DFT results

DFT (LDA) gives cubic Pd₂AuTl (Fm3̄m, no. 225) a computed band gap of 0.00 eV.
DFT-HSE06 predicts that Y2WO6 (C2/m) has a computed smallest direct gap of 3.476 eV.
MACE-MPA-0 (machine-learned potential) predicts that monoclinic Ta₁₆AlGa (C2/m, no. 12) (at 7.5 GPa) has a volume of 17.3 Å³ per atom.
r2SCAN+D3(BJ) gives triclinic C₁₀H₆F₆N₂O₂ (P1̄, no. 2) (at 2 GPa) a volume of 8.9 Å³ per atom. In experiments on C10H6F6N2O2 (P-1) at ambient pressure, the volume is 10.64 Å³/atom (294 K, diffraction).
DFT-r2SCAN gives cubic PbZrSe₃ (Pm3̄m, no. 221) a volume of 28.4 Å³ per atom.
DFT-PBEsol gives tetragonal Zn₂GeSiN₄ (I4̄, no. 82) a volume of 10.8 Å³ per atom.
r2SCAN+rVV10 gives monoclinic C₅Cl₃MnO₅Sn (P2₁/c, no. 14) (+2% biaxial strain in the (001) plane, other dimensions held) an electron effective mass of 1.95 electron masses.
DFT-PBEsol predicts that orthorhombic Y₂FeNiGe₄ (Amm2, no. 38) has a density of states within about 0.2 eV of the Fermi level of 0.634 states/eV per atom, a shear modulus (Hill average) of 36.56 GPa, a Young's modulus (Hill average) of 98.95 GPa, a Poisson's ratio (Hill average) of 0.353, a longitudinal speed of sound in a polycrystal of 4.809 km/s and a transverse speed of sound in a polycrystal of 2.289 km/s.
DFT-r2SCAN gives hexagonal CeRhIn (P6̄2m, no. 189) (-0.75% biaxial strain in the (0001) plane) a lattice constant a of 7.519 Å, a lattice constant c of 3.982 Å, a density of 9.144 g/cm³, a mean distance to the nearest neighbour of 2.862 Å, a shortest distance from Rh to its first shell of neighbours of 2.742 Å and a longest distance from Rh to its first shell of neighbours of 3.017 Å. Experiment gives unstrained CeRhIn (P-62m) a = 7.552, c = 4.055 Å.
DFT (LDA) predicts that Rh3VAs4 (Pm) (remark: doubtful: it includes the strain energy of another functional's geometry) has a formation energy of -0.48 eV per atom.
DFT-r2SCAN gives ZrNi4Sb (F-43m) (+2.4% biaxial strain in the (001) plane, other dimensions held) a computed band gap of 0.00 eV.
DFT-r2SCAN predicts that LaCuP (P63/mmc) has a density of states within about 0.2 eV of the Fermi level of 0.712 states/eV per atom, a shear modulus (Hill average) of 68.11 GPa, a Young's modulus (Hill average) of 167.2 GPa, an elastic constant C11 of 207.3 GPa, an elastic constant C12 of 61.61 GPa and an elastic constant C13 of 55.97 GPa.